According to LDA, tetragonal YVCu$_2$Si$_4$ (P4mm) has a density of electronic states g(E) within roughly 0.2 eV on either side of the Fermi level of 0.386 states/eV per atom. According to PBE, CuPt-ordered Ga2PAs (R3m) (at 1 GPa) has a unit-cell parameter a of 3.958 angstrom, a c-axis length of 19.40 angstrom, a crystallographic density D$_x$ of 4.642 g/cc, an average distance from each atom to its closest neighbor of 2.400 angstrom and an average nearest-neighbor distance at the 4-coordinate Ga site of 2.425 angstrom. According to PBE, hexagonal Zr$_2$Nb$_2$Cr$_5$Mn$_3$ (P6$_3$/mmc) has a volume of 14.3 Å^3/atom. At the PET-MAD-S 1.6 (machine-learned potential) level, Pd4Sn3Si (R3) shows a volume of 17.9 Å^3/atom. According to PBEsol, wurtzite LiBr (P6$_3$mc) has a volume of 24.5 Å^3/atom. Measurements on LiBr (Fm-3m) find a volume of 20.81 Å³/atom (diffraction). At the TPSS level, tetragonal ordered Na$_{0.5}$Li$_{0.5}$Cl (P4/mmm) (remark: doubtful; without LO-TO splitting) shows a maximum zone-center phonon frequency (no LO-TO splitting) of 277 cm-1. At the PBE level, monoclinic Al$_3$Ga$_3$As$_4$P$_2$ (Cm) shows a crystallographic density D$_x$ of 3.983 g/cc, an average distance from each atom to its closest neighbor of 2.418 angstrom, a unit-cell parameter a of 6.930 angstrom, a b-axis lattice constant of 12.00 angstrom, a c-axis length of 6.931 angstrom and a β angle of the conventional unit cell of 109.5 °. According to PBE, trigonal In$_2$NP (P3m1) (+4.5% shear deformation between [1$\bar{1}$00] and [0001]) (remark: without LO-TO splitting) has a maximum zone-center phonon frequency (no LO-TO splitting) of 466 cm-1. At the PBEsol level, cubic CsGeI$_3$ (Pm$\bar{3}$m) (lattice fixed to that of CsSnI$_3$) shows an average distance from each atom to its closest neighbor of 3.336 angstrom and an average nearest-neighbor distance at the 6-coordinate Ge site of 3.081 angstrom. According to PW91, Ta2WCo9 (R3m) has a density of electronic states g(E) within roughly 0.4 eV on either side of the Fermi level of 0.936 states/eV per atom. At the PBE level, trigonal VSi$_5$C$_6$ (P3m1) (spin-restricted) shows a density of electronic states g(E) within roughly 0.4 eV on either side of the Fermi level of 0.181 states/eV per atom. According to PBEsol, BaSrIrO4 (I4mm) (+1.2% biaxial strain in the (001) plane) has a unit-cell parameter a of 3.981 angstrom, a c-axis length of 12.79 angstrom, a crystallographic density D$_x$ of 7.883 g/cc, an average distance from each atom to its closest neighbor of 2.152 angstrom, a shortest Ba nearest-neighbour distance of 2.494 angstrom and a longest Ba–X distance (X = first-shell neighbor) of 2.829 angstrom. According to MACE-MPA-0 (machine-learned potential), WMo (Cmmm) (at 6 GPa) has a volume of 15.6 Å^3/atom. At the SCAN level, pyrochlore Y$_2$Mn$_2$O$_7$ ((001) in-plane biaxial strain of +1.5%) shows a net magnetization of 0.55 μ_B/atom. When unstrained Y2Mn2O7 (Fd-3m) is measured, the saturation moment per atom is 0.4818 μB (powder, 5 K, magnetization versus field). According to r2SCAN+rVV10, monoclinic ordered GeSe$_{0.75}$Te$_{0.25}$ (Pm) has a shortest Ge nearest-neighbour distance of 2.537 angstrom and a longest Ge–X distance (X = first-shell neighbor) of 2.774 angstrom. At the optB88-vdW level, trigonal TiW$_2$MoS$_8$ (P3m1) (+3% strain along [11$\bar{2}$0], no Poisson relaxation) (remark: doubtful) shows a density of electronic states g(E) within roughly 0.4 eV on either side of the Fermi level of 0.142 states/eV per atom. According to optB88-vdW, trigonal ordered Mg$_{0.5}$Zn$_{0.5}$O (P3m1) ((0001) in-plane biaxial strain of +0.5%) has an E$_{strained}$ − E$_{unstrained}$ of 0.416 meV per atom and a half-trace of the in-plane stress tensor (compression negative) of 1.065 GPa. At the optB88-vdW level, rhombohedral ordered Si$_{0.5}$Ge$_{0.5}$ (R$\bar{3}$m) shows a volume of 22.2 Å^3/atom. At the PBEsol level, rhombohedral perovskite lanthanum chromium oxide (ε_[0001] = -0.75%, uniaxial) shows a mean lateral strain ε$_{lat}$ of 0.221 %. According to RPBE, InP (-2% axial strain in the [111] direction) has an average electron effective mass of 0.04 m_e. Experimentally, unstrained InP (cubic, F-43m) has an electron mass of 0.08 m_e. According to PBEsol, triclinic LaB$_2$O$_4$Cl (P$\bar{1}$) (pressurized to 4 GPa) has a volume of 12.6 Å^3/atom. As measured, LaB2O4Cl (P-1) at ambient pressure has a volume of 13.53 Å³/atom (diffraction). According to PBE, orthorhombic TiO$_2$ (Pnma) ((001) in-plane biaxial strain of +3%) has a hole effective mass (harmonic mean over directions) of 1.964 m_e, an E$_{strained}$ − E$_{unstrained}$ of 4.509 meV per atom and a half-trace of the in-plane stress tensor (compression negative) of 1.929 GPa. In experiments on unstrained TiO2 (anatase, I41/amd), the hole mass is 0.8 m_e (298 K). According to PBE, rhombohedral Li$_2$GeTeO$_6$ (R3) (under biaxial strain of -1.5% in the (11$\bar{2}$0) plane, other dimensions fixed) has an average electron effective mass of 0.56 m_e. According to PBE, GeSnO4 (P-4m2) has a volume of 11.2 Å^3/atom.